DFT results

We ran r2SCAN+rVV10 shifted to the HSE06 gap on KBaHgAs (space group F-43m) and found that its long-wavelength limit of the optical refractive index n∞ is 3.72, its electronic part of the relative permittivity (εel) is 13.8, its 589 nm refractive index is 3.62, its photon energy at which the direct absorption coefficient reaches 1 μm⁻¹ is 1.55 eV, its calculated onset energy in excess of the band gap Eg is 0.44 eV and its photon energy at which the direct absorption coefficient reaches 10 μm⁻¹ is 1.55 eV.

When C24H12B2N4S4 (space group P-1) is calculated with r2SCAN+rVV10 shifted to the HSE06 gap, the long-wavelength limit of the optical refractive index n∞ is 2.21, the electronic part of the relative permittivity (εel) is 4.89, the long-wavelength Δn is 1.179, the double refraction for 589 nm light is 2.283, the photon energy at which the direct absorption coefficient reaches 1 μm⁻¹ is 1.34 eV and the calculated onset energy in excess of the band gap Eg is 0.26 eV.

When K2NaVS4 (space group Pmn21) is calculated with r2SCAN+rVV10 shifted to the HSE06 gap, the long-wavelength limit of the optical refractive index n∞ is 2.12, the electronic part of the relative permittivity (εel) is 4.48, the 589 nm refractive index is 2.36, the long-wavelength Δn is 0.012, the double refraction for 589 nm light is 0.025 and the photon energy at which the direct absorption coefficient reaches 1 μm⁻¹ is 2.59 eV.

We ran r2SCAN+rVV10 shifted to the HSE06 gap on C14H12O10Pb2S2 (space group P21/c) and found that its long-wavelength limit of the optical refractive index n∞ is 1.85, its electronic part of the relative permittivity (εel) is 3.41, its 589 nm refractive index is 1.90, its long-wavelength Δn is 0.014, its double refraction for 589 nm light is 0.029 and its Abbe number Vd is 20.

We ran r2SCAN+rVV10 shifted to the HSE06 gap on GaOF (space group Pmmn) and found that its long-wavelength limit of the optical refractive index n∞ is 1.69, its electronic part of the relative permittivity (εel) is 2.86, its 589 nm refractive index is 1.71, its long-wavelength Δn is 0.065, its double refraction for 589 nm light is 0.070 and its Abbe number Vd is 62.

When Re4O9Cl8 (space group P-1) is calculated with r2SCAN+rVV10 shifted to the HSE06 gap, the long-wavelength limit of the optical refractive index n∞ is 2.28, the electronic part of the relative permittivity (εel) is 5.19, the long-wavelength Δn is 0.605, the double refraction for 589 nm light is 1.150, the photon energy at which the direct absorption coefficient reaches 1 μm⁻¹ is 1.65 eV and the calculated onset energy in excess of the band gap Eg is 0.02 eV.

We ran r2SCAN shifted to the HSE06 gap on GaCr3S5 (space group P1) and found that its long-wavelength limit of the optical refractive index n∞ is 3.02, its electronic part of the relative permittivity (εel) is 9.11, its 589 nm refractive index is 3.65, its long-wavelength Δn is 0.147, its double refraction for 589 nm light is 0.237 and its photon energy at which the direct absorption coefficient reaches 1 μm⁻¹ is 1.95 eV.

When InHf3F15 (space group R-3c) is calculated with r2SCAN shifted to the HSE06 gap, the long-wavelength limit of the optical refractive index n∞ is 1.56, the electronic part of the relative permittivity (εel) is 2.45, the 589 nm refractive index is 1.57, the long-wavelength Δn is 0.001, the double refraction for 589 nm light is 0.001 and the Abbe number Vd is 89.

We ran r2SCAN+rVV10 shifted to the HSE06 gap on MgCdTe2 (space group Pmc21) and found that its long-wavelength limit of the optical refractive index n∞ is 2.45, its electronic part of the relative permittivity (εel) is 6.00, its 589 nm refractive index is 2.67, its long-wavelength Δn is 0.013, its double refraction for 589 nm light is 0.014 and its photon energy at which the direct absorption coefficient reaches 1 μm⁻¹ is 2.46 eV.

We ran r2SCAN+rVV10 shifted to the HSE06 gap on La2TeS2 (space group P-3m1) and found that its long-wavelength limit of the optical refractive index n∞ is 2.55, its electronic part of the relative permittivity (εel) is 6.52, its 589 nm refractive index is 2.74, its long-wavelength Δn is 0.026, its double refraction for 589 nm light is 0.034 and its Abbe number Vd is 11.

We ran r2SCAN+U shifted to the HSE06 gap on SrCrF5 (space group C2/c) and found that its long-wavelength limit of the optical refractive index n∞ is 1.46, its electronic part of the relative permittivity (εel) is 2.12, its 589 nm refractive index is 1.46, its long-wavelength Δn is 0.034, its double refraction for 589 nm light is 0.036 and its Abbe number Vd is 74.

We ran r2SCAN+rVV10 shifted to the HSE06 gap on Tl2BeSiTe4 (space group I-42m) and found that its long-wavelength limit of the optical refractive index n∞ is 3.32, its electronic part of the relative permittivity (εel) is 11.1, its 589 nm refractive index is 4.03, its long-wavelength Δn is 0.128, its double refraction for 589 nm light is 0.390 and its photon energy at which the direct absorption coefficient reaches 1 μm⁻¹ is 1.24 eV.

We ran r2SCAN shifted to the HSE06 gap on Fr3PdH5 (space group P4/mbm) and found that its long-wavelength limit of the optical refractive index n∞ is 1.88, its electronic part of the relative permittivity (εel) is 3.52, its 589 nm refractive index is 1.95, its long-wavelength Δn is 0.027, its double refraction for 589 nm light is 0.025 and its Abbe number Vd is 15.

When BaLaCdTaO6 (space group Cm) is calculated with r2SCAN shifted to the HSE06 gap, the long-wavelength limit of the optical refractive index n∞ is 2.06, the electronic part of the relative permittivity (εel) is 4.22, the 589 nm refractive index is 2.10, the long-wavelength Δn is 0.026, the double refraction for 589 nm light is 0.026 and the Abbe number Vd is 36.

When KSeF6 (space group R-3m) is calculated with r2SCAN shifted to the HSE06 gap, the long-wavelength limit of the optical refractive index n∞ is 1.62, the electronic part of the relative permittivity (εel) is 2.61, the 589 nm refractive index is 0.91, the long-wavelength Δn is 0.061, the double refraction for 589 nm light is 0.655 and the photon energy at which the direct absorption coefficient reaches 1 μm⁻¹ is 1.77 eV.

We ran r2SCAN+U shifted to the HSE06 gap on KSr2UO5 (space group Immm) and found that its long-wavelength limit of the optical refractive index n∞ is 1.85, its electronic part of the relative permittivity (εel) is 3.41, its 589 nm refractive index is 1.88, its long-wavelength Δn is 0.075, its double refraction for 589 nm light is 0.081 and its Abbe number Vd is 34.

When YF3 (space group P63/mmc) is calculated with r2SCAN shifted to the HSE06 gap, the long-wavelength limit of the optical refractive index n∞ is 1.59, the electronic part of the relative permittivity (εel) is 2.53, the 589 nm refractive index is 1.60, the long-wavelength Δn is 0.004, the double refraction for 589 nm light is 0.004 and the Abbe number Vd is 96. Experimentally, YF3 (Pnma) has a refractive index of 1.46 (at 2500 nm) and an electronic permittivity of 2.397 (along b, 295 K, polarized infrared reflectance).

When K3Nd2SmSe6 (space group C2/m) is calculated with r2SCAN+rVV10 shifted to the HSE06 gap, the long-wavelength limit of the optical refractive index n∞ is 2.29, the electronic part of the relative permittivity (εel) is 5.26, the 589 nm refractive index is 2.45, the long-wavelength Δn is 0.138, the double refraction for 589 nm light is 0.193 and the Abbe number Vd is 9.7.

We ran r2SCAN shifted to the HSE06 gap on PbPaF6 (space group Fm-3m) and found that its long-wavelength limit of the optical refractive index n∞ is 1.44, its electronic part of the relative permittivity (εel) is 2.07, its 589 nm refractive index is 1.45, its Abbe number Vd is 55, its photon energy at which the direct absorption coefficient reaches 1 μm⁻¹ is 5.86 eV and its calculated onset energy in excess of the band gap Eg is 2.33 eV.

When K2TmYO4 (space group P2/m) is calculated with r2SCAN shifted to the HSE06 gap, the long-wavelength limit of the optical refractive index n∞ is 1.79, the electronic part of the relative permittivity (εel) is 3.21, the 589 nm refractive index is 1.82, the long-wavelength Δn is 0.065, the double refraction for 589 nm light is 0.070 and the Abbe number Vd is 44.

When BiTiWO6 (space group C2) is calculated with r2SCAN+U shifted to the HSE06 gap, the long-wavelength limit of the optical refractive index n∞ is 2.60, the electronic part of the relative permittivity (εel) is 6.74, the 589 nm refractive index is 2.45, the long-wavelength Δn is 0.110, the double refraction for 589 nm light is 0.136 and the photon energy at which the direct absorption coefficient reaches 1 μm⁻¹ is 1.13 eV.

When LiAgF4 (space group C2/c) is calculated with r2SCAN shifted to the HSE06 gap, the long-wavelength limit of the optical refractive index n∞ is 1.75, the electronic part of the relative permittivity (εel) is 3.05, the 589 nm refractive index is 1.80, the long-wavelength Δn is 0.255, the double refraction for 589 nm light is 0.289 and the Abbe number Vd is 18.

When Ba3CdGe2O8 (space group P-3m1) is calculated with r2SCAN shifted to the HSE06 gap, the long-wavelength limit of the optical refractive index n∞ is 1.85, the electronic part of the relative permittivity (εel) is 3.43, the 589 nm refractive index is 1.88, the long-wavelength Δn is 0.064, the double refraction for 589 nm light is 0.068 and the Abbe number Vd is 42.

We ran r2SCAN+rVV10 shifted to the HSE06 gap on PtGeS3 (space group C2/m) and found that its long-wavelength limit of the optical refractive index n∞ is 2.70, its electronic part of the relative permittivity (εel) is 7.30, its 589 nm refractive index is 2.94, its long-wavelength Δn is 0.343, its double refraction for 589 nm light is 0.294 and its photon energy at which the direct absorption coefficient reaches 1 μm⁻¹ is 2.49 eV.

When MnFe(BO3)2 (space group P-1) is calculated with r2SCAN+U shifted to the HSE06 gap, the long-wavelength limit of the optical refractive index n∞ is 2.07, the electronic part of the relative permittivity (εel) is 4.27, the 589 nm refractive index is 2.18, the long-wavelength Δn is 0.207, the double refraction for 589 nm light is 0.245 and the photon energy at which the direct absorption coefficient reaches 1 μm⁻¹ is 2.61 eV.

We ran r2SCAN+rVV10 shifted to the HSE06 gap on Cs5IF4 (space group C2/m) and found that its long-wavelength limit of the optical refractive index n∞ is 1.61, its electronic part of the relative permittivity (εel) is 2.61, its 589 nm refractive index is 1.64, its long-wavelength Δn is 0.029, its double refraction for 589 nm light is 0.032 and its Abbe number Vd is 42.

When Rh2S3 (space group R-3) is calculated with r2SCAN shifted to the HSE06 gap, the long-wavelength limit of the optical refractive index n∞ is 4.52, the electronic part of the relative permittivity (εel) is 20.4, the 589 nm refractive index is 3.95, the long-wavelength Δn is 0.036, the double refraction for 589 nm light is 0.813 and the photon energy at which the direct absorption coefficient reaches 1 μm⁻¹ is 0.99 eV.

We ran r2SCAN shifted to the HSE06 gap on Ca3ThPu2N6 (space group C2/m) and found that its long-wavelength limit of the optical refractive index n∞ is 2.94, its electronic part of the relative permittivity (εel) is 8.63, its 589 nm refractive index is 2.74, its long-wavelength Δn is 0.662, its double refraction for 589 nm light is 0.875 and its photon energy at which the direct absorption coefficient reaches 1 μm⁻¹ is 1.32 eV.

We ran r2SCAN shifted to the HSE06 gap on LiScSi2O6 (space group C2/c) and found that its long-wavelength limit of the optical refractive index n∞ is 1.67, its electronic part of the relative permittivity (εel) is 2.80, its 589 nm refractive index is 1.69, its long-wavelength Δn is 0.011, its double refraction for 589 nm light is 0.013 and its Abbe number Vd is 65. Measurements on it find a refractive index of 1.71 (spodumene type, at 589 nm, middle principal value).

When BaGe2Br6 (space group C2/m) is calculated with r2SCAN+rVV10 shifted to the HSE06 gap, the long-wavelength limit of the optical refractive index n∞ is 2.22, the electronic part of the relative permittivity (εel) is 4.95, the 589 nm refractive index is 2.50, the long-wavelength Δn is 0.541, the double refraction for 589 nm light is 1.018 and the photon energy at which the direct absorption coefficient reaches 1 μm⁻¹ is 2.69 eV.

When KNa2InF6 (space group R3) is calculated with r2SCAN shifted to the HSE06 gap, the long-wavelength limit of the optical refractive index n∞ is 1.38, the electronic part of the relative permittivity (εel) is 1.91, the 589 nm refractive index is 1.39, the long-wavelength Δn is 0.003, the double refraction for 589 nm light is 0.003 and the Abbe number Vd is 86.

We ran r2SCAN+U shifted to the HSE06 gap on Sr2YCo2GaO7 (space group Ima2) and found that its long-wavelength limit of the optical refractive index n∞ is 1.96, its electronic part of the relative permittivity (εel) is 3.86, its 589 nm refractive index is 2.02, its long-wavelength Δn is 0.015, its double refraction for 589 nm light is 0.024 and its Abbe number Vd is 24.